{"compound": "orthorhombic PtPdGe2", "space_group": "Pmn21, No. 31", "method": "GGA-PBEsol", "formation energy from the elements [eV per atom]": -0.52}
{"compound": "tetragonal ordered InAs0.6Sb0.4", "space_group": "I-4m2, No. 119", "method": "PET-OMAD-S (machine-learned potential)", "formation energy from the elements [eV per atom]": -0.13}
{"compound": "hexagonal Hf3Rh3Si2Ge", "space_group": "P-6, No. 174", "method": "GGA-PBEsol", "electronic DOS in a window of about ±0.4 eV centered on the Fermi energy [states/eV per atom]": 0.576}
{"compound": "tetragonal AgCuAl6", "space_group": "P4/mmm, No. 123", "system": "copper-site platinum (PtCu), 1 out of 4", "method": "DFT-LDA", "substitutional energy [eV]": -1.76}
{"compound": "InI", "space_group": "Cmcm", "system": "(100) surface, 7.1 Å film", "method": "PBE0@PBE", "calculated E_gap [eV]": 2.91}
{"compound": "Zn3Al2S6", "space_group": "R3", "system": "As substituting for S (site 3 of 4), 1 in 18", "method": "r²SCAN", "a-axis length [angstrom]": 6.625, "c lattice constant [angstrom]": 18.26, "doped-site bond distance d_avg, averaged over the 3 nearest neighbours [angstrom]": 2.342, "lattice volume change on a per-atom basis [%]": 1.657}
{"compound": "monoclinic ordered Sn0.25Si0.25Ge0.5", "space_group": "Pm, No. 6", "method": "r²SCAN", "average volume per atom [Å³/atom]": 24.8}
{"compound": "3R-WS2", "system": "freestanding sheet, layer count 1", "method": "HSE06@PBE", "remark": "doubtful: the step to a band edge, which was taken from another method's bands, may not hold here", "ionization potential (IP) [eV]": 5.95, "observed": "WS2 (R3m): ionisation energy = 5.74 eV (film, 1 layer)"}
{"compound": "M'-type YTaO4", "system": "neutral yttrium-site vacancy (VY), supercell size: 24 atoms, reference: pure elements", "method": "GGA-PBEsol", "formation energy [eV]": 14.88}
{"compound": "rhombohedral ordered Hf0.5Zr0.5", "space_group": "R-3m, No. 166", "method": "GGA-PBE", "lowest zone-center optical phonon frequency (negative if imaginary) [1/cm]": 64.26}
{"compound": "cubic ordered Al0.75Ga0.25P", "space_group": "P-43m, No. 215", "method": "GFN1-xTB (tight binding)", "polycrystalline P-wave velocity [km s⁻¹]": 6.533, "aggregate shear-wave velocity V_S [km s⁻¹]": 3.724, "Debye temperature from elastic constants [K]": 442.0}
{"compound": "monoclinic ordered W0.5Mo0.5SSe", "space_group": "Cm, No. 8", "system": "freestanding sheet, 2 layers thick", "method": "PET-OMat-S+D3(BJ) (machine-learned potential)", "energy of cleavage [J/m^2]": 0.55}
{"compound": "AlGa", "space_group": "P4/mmm", "method": "rSCAN", "electronic DOS in a window of about ±0.4 eV centered on the Fermi energy [states/eV per atom]": 0.350}
{"compound": "orthorhombic MoCo2B4", "space_group": "Immm, No. 71", "system": "(001) face, slab thickness = 6.2 Å", "method": "GGA-PBEsol", "electronic DOS in a window of about ±0.2 eV centered on the Fermi energy [states/eV per atom]": 0.645}
{"compound": "orthorhombic IrNiGaBi", "space_group": "Pmn21, No. 31", "method": "PET-OMat-S (machine-learned potential)", "lowest zone-center optical phonon frequency (negative if imaginary) [1/cm]": 45.16}
{"compound": "NaLaS2", "space_group": "I41/amd", "method": "DFT-LDA", "calculated E_gap [eV]": 2.24}
{"compound": "AuIn4", "space_group": "Ccce", "system": "(110) surface, 5.6 Å film", "method": "PET-OMat-S (machine-learned potential)", "surface energy per unit area [J/m^2]": 0.35}
{"compound": "trigonal ordered ZnS0.5Te0.5", "space_group": "P3m1, No. 156", "system": "(11-20) face, slab thickness = 8.1 Å", "method": "PET-OMAD-S (machine-learned potential)", "surface energy per unit area [J/m^2]": 0.21}
{"compound": "monoclinic IrCoGe2", "space_group": "P21, No. 4", "system": "(001) face, slab thickness = 9.6 Å", "method": "GGA-PBE", "work function [eV]": 4.58}
{"compound": "L10 AuCu", "space_group": "P4/mmm, No. 123", "system": "(110) face, slab thickness = 12.0 Å", "method": "GGA-PBE", "work function [eV]": 4.73}
{"compound": "CoNiAl2", "system": "slab model of the (110) surface, roughly 8 angstroms thick", "method": "GGA-PBEsol", "electronic DOS in a window of about ±0.2 eV centered on the Fermi energy [states/eV per atom]": 0.628}
{"compound": "face-centered cubic Al", "system": "(001) face, slab thickness = 8.1 Å", "method": "DFT-LDA", "work function [eV]": 4.45, "observed": "work function = 4.41 eV (fcc, (001) face)"}
{"compound": "InAl6", "system": "slab model of the (100) surface, approximately 14 Å thick, {221} in cubic notation, with zinc replacing the outermost aluminum", "method": "DFT-LDA", "electronic DOS in a window of about ±0.2 eV centered on the Fermi energy [states/eV per atom]": 0.403}
{"compound": "IrO2", "space_group": "P42/mnm", "system": "W substituting for Ir, 1 in 8", "method": "r²SCAN", "electronic DOS in a window of about ±0.4 eV centered on the Fermi energy [states/eV per atom]": 0.444}
{"compound": "monoclinic Sc2GeSiO7", "space_group": "Cm, No. 8", "method": "GGA-PBEsol", "formation energy from the elements [eV per atom]": -2.95}
{"compound": "BiSbSTe2", "space_group": "R3m", "system": "sheet, 1 layer", "method": "optB86b-vdW", "remark": "doubtful", "CBM depth below vacuum [eV]": 4.12}
{"compound": "WC-type MoP", "system": "(11-20) face, slab thickness = 8.0 Å", "method": "GGA-PBEsol", "mean nearest-neighbor separation [angstrom]": 2.397, "slab thickness between the outermost nuclei [angstrom]": 6.631, "closest atom–atom distance [angstrom]": 2.366}
{"compound": "Zn7S2Se2Te3", "space_group": "P1", "system": "neutral Se vacancy (site 2 of 2), 28-atom cell", "method": "GGA-PBEsol", "average outward relaxation of the first-neighbor shell around the defect [angstrom]": -0.081, "maximum host-atom displacement [angstrom]": 0.822}
{"compound": "wurtzite BN", "system": "(11-20) face, slab thickness = 5.1 Å", "method": "GGA-PBE", "calculated smallest direct gap [eV]": 3.930, "observed": "BN (hexagonal (layered), P63/mmc): smallest direct gap = 6.42 eV (film, 300 K, photocurrent excitation spectroscopy)"}
{"compound": "hexagonal Ti3Co3Ge2Si", "space_group": "P-6, No. 174", "method": "MACE-MPA-0 (machine-learned potential)", "incompressibility [GPa]": 181}
{"compound": "rhombohedral Mg2AsCl", "space_group": "R3m, No. 160", "system": "(11-20) face, slab thickness = 4.4 Å", "method": "GGA-PBEsol", "calculated E_gap [eV]": 1.64}
{"compound": "trigonal ordered Mg2Ge0.5Si0.5O4", "space_group": "P3m1, No. 156", "system": "neutral oxygen self-interstitial (O_i), supercell size: 28 atoms, reference: pure elements", "method": "GGA-PBE", "formation energy [eV]": 1.85}